Simulation summary

La5C2I9 (space group Iba2, No. 45), gap: HSE06, wavelength: 589, thickness: 500 / r²SCAN+rVV10 with independent particles and HSE06's gap, where absorption reaches 1 per μm (remark: by direct transitions alone, 0.05 eV above the indirect gap) / photon energy at α = 1 × 10⁴ cm⁻¹: 1.94 eV
RhPSe (space group P2_13, No. 198) / r2SCAN meta-GGA (remark: without LO-TO splitting) / top zone-centre optical mode: 395 cm^-1
ZrAu3 (space group Pmmn, No. 59) / r2SCAN meta-GGA / net magnetic moment μ: 0.00 μB/atom
Ba2PoO4 (space group Cmce, No. 64) / r2SCAN meta-GGA / net magnetic moment μ: 0.00 μB/atom
BeAl2S4 (space group I-42m) / r2SCAN meta-GGA / theoretical density: 2.36 g/cm^3 / decomposition energy (negative if stable): -12 meV/atom / cohesion energy: 4.51 eV per atom
CrVTcO6 (space group P4_2nm, No. 102) / r²SCAN+U / net magnetic moment μ: 0.67 μB/atom
SrSc2ThO6 (space group Pmc21) / r2SCAN meta-GGA / calculated bandgap energy: 4.71 eV
HoAu3 (space group Pmmn, No. 59) / r2SCAN meta-GGA / volume: 19.5 Å3/atom; vs expt.: volume = 19.13 Å³/atom (diffraction)